Benchmark for Ca3Al2Si2 (Immm)

Volume
- calculated, r2SCAN: 24.48 Å³/atom
- calculated, r2SCAN+rVV10: 24.28 Å³/atom
- calculated, CHGNet 0.3.0 (machine-learned potential): 24.29 Å³/atom
- calculated, PET-OMat-S (machine-learned potential): 24.63 Å³/atom
- calculated, MACE-MPA-0 (machine-learned potential): 24.35 Å³/atom
- calculated, PBEsol: 23.78 Å³/atom
- expt.: 23.85 Å³/atom (diffraction)